Computed values

formula; space group; case; functional; remark; result; expt.
PdNiSr2; P6_3/mmc; -; DFT (PBEsol); -; frequency of the lowest Γ-point optical mode (negative values denote imaginary frequencies) 14.15 cm^-1; -
Nb2CuSb3; P-4m2; -; DFT (PBEsol); -; frequency of the lowest Γ-point optical mode (negative values denote imaginary frequencies) 91.66 cm^-1; -
CoMo5; Cmmm; -; r2SCAN meta-GGA; doubtful: it includes the strain energy of another functional's geometry; formation energy per atom 0.12 eV/atom; -
NiPd3Fe3Mn; Pmm2; at p = 2 GPa; r2SCAN meta-GGA; -; "longest center-to-vertex distance in the Fe coordination polyhedron 2.854 Å; volumetric change -1.115 %"; -
WGaInO6; P-31c; -; vdW-DF-cx; -; electron band mass 1.21 m0; -
ordered CuS0.75Se0.25; P-4m2; -; DFT (PBEsol); -; V/N 17.5 Å³ per atom; -
Co2B; Fddd; -; OFR2; -; "N(E) within ~0.4 eV of E_F 0.893 states/eV per atom; spin polarisation of the electronic states near the Fermi level -46.48 %; highest spin magnetic moment among all atomic sites 1.177 μ_B"; Co2B (I4/mcm): ordered moment 0.764 μB (for Co, saturation magnetization)
GaBiSeO6; P312; -; DFT (PBEsol); -; "elastic stiffness c33 196.6 GPa; elastic stiffness c44 74.82 GPa; Voigt-Reuss-Hill Poisson ratio ν_VRH 0.305; longitudinal sound velocity v_l (polycrystalline) 5.906 km/s; polycrystalline transverse sound velocity 3.126 km/s; Debye temperature from elastic constants 453.5 K"; -
SnIn3Ag12; P4/mmm; -; HSE06 hybrid DFT; -; V/N 18.8 Å³ per atom; -
ordered ZrAuAl1.5Ga0.5; Fmmm; -; PET-MAD-S 1.6 (machine-learned potential); -; frequency of the lowest Γ-point optical mode (negative values denote imaginary frequencies) 49.47 cm^-1; -
Al3CuRh4; R-3m; -; PET-MAD-S 1.6 (machine-learned potential); -; bulk modulus 188 GPa; -
ordered Hg0.25Mg0.75S0.25Te0.75; R3m; -; HSE06 hybrid DFT; -; formation energy per atom -0.91 eV/atom; -
Y2Mg; I4/mmm; -; mTASK; -; "N(E) within ~0.2 eV of E_F 0.808 states/eV per atom; mean magnitude of the group velocity on the Fermi surface 3.052 10⁵ m/s"; -
FeTa6P2; P-62m; applied [1-100]–[11-20] shear of +1.12%; TM; -; N(E) within ~0.2 eV of E_F 0.700 states/eV per atom; -
tritungsten carbide (W3C); Pnma; -; HISS; -; V/N 12.8 Å³ per atom; -
Cu15Pd; P-6m2; -; EAM (force field); -; V/N 12.2 Å³ per atom; -
ordered Bi2S0.5Te2.5; Cm; applied [010]–[001] shear of +1.5%; r2SCAN+D3(BJ); -; theoretical band-gap energy 0.69 eV; -
potassium hexabromotitanate(IV) (K2TiBr6); I4/m; -; DFT (PBEsol); doubtful; direction-averaged hole mass m_h (harmonic mean) 1.447 m0; -
elemental sulfur (S); C2/c; -; HSE06+D3; -; "theoretical E_g (direct) 3.419 eV; direction-averaged hole mass m_h (harmonic mean) 2.173 m0"; -
dimanganese phosphide (Mn2P); P6_3/mmc; -; HISS; without LO-TO splitting; ω_max(Γ) 536 cm^-1; -
Li2HgBr4; Aem2; -; DFT (PBEsol); -; formation energy per atom -1.17 eV/atom; -
In3Al2P2As3; Imm2; -; DFT (PBEsol); -; V/N 24.9 Å³ per atom; -
Cu3Ti2; I4/mmm; under biaxial strain of +0.5% in the (001) plane; HISS; -; "N(E) within ~0.2 eV of E_F 0.364 states/eV per atom; spin polarisation of the electronic states near the Fermi level -12.86 %"; -
Fe3Co2Pd; P-3m1; -; WC; -; magnetic moment per atom 2.05 Bohr magnetons per atom; -
ZrLaN2; R-3m; under biaxial strain of +1.5% in the (0001) plane; DFT (PBEsol); -; "N(E) within ~0.2 eV of E_F 0.265 states/eV per atom; mean magnitude of the group velocity on the Fermi surface 7.503 10⁵ m/s; strain energy E_s 6.148 meV per atom; mean biaxial stress (tension positive) 4.605 GPa"; -
PbPd; Cmcm; -; r2SCAN meta-GGA; -; "N(E) within ~0.2 eV of E_F 0.512 states/eV per atom; mean magnitude of the group velocity on the Fermi surface 8.257 10⁵ m/s; isotropic shear modulus μ (Hill approximation) 23.69 GPa; Young's modulus (Voigt–Reuss–Hill average) 65.50 GPa; Voigt-Reuss-Hill Poisson ratio ν_VRH 0.383; longitudinal sound velocity v_l (polycrystalline) 3.250 km/s"; -
C16H4Cl4N4; P-1; under biaxial strain of +0.5% in the (010) plane; r2SCAN+D3(BJ); doubtful; direction-averaged hole mass m_h (harmonic mean) 1.287 m0; -
Al7Cu4Co; Cmm2; at p = 16 GPa; rSCAN; -; N(E) within ~0.4 eV of E_F 0.345 states/eV per atom; -
NiFeY2Ge4; Amm2; -; r2SCAN meta-GGA; -; Debye temperature from elastic constants 289.3 K; -
CsICl6; R-3; -; PET-MAD-S 1.6 (machine-learned potential); -; V/N 32.1 Å³ per atom; -
Hg4SrAs2; R-3m; -2.4% uniaxial strain along [11-20]; DFT (PBEsol); -; "N(E) within ~0.2 eV of E_F 0.310 states/eV per atom; σ (uniaxial, tension positive) -0.548 GPa"; -
Cd2PbSeTe2; P3m1; -; r2SCAN meta-GGA; -; electron band mass 0.27 m0; -